Au2SnSb2 (R-3m) by HSE06 → density of states within about 0.2 eV of the Fermi level 0.418 states/eV per atom
güggenite (MgCu₂O₃) by PBEsol+DMFT → calculated band gap 2.58 eV [expt.: band gap 1.0 eV]
monoclinic NbMoS₄ (P2/m) by rev-vdW-DF2 → density of states within about 0.2 eV of the Fermi level 0.547 states/eV per atom
BiGaO2S (P4mm) by HSE06 → energy of formation -1.25 eV per atom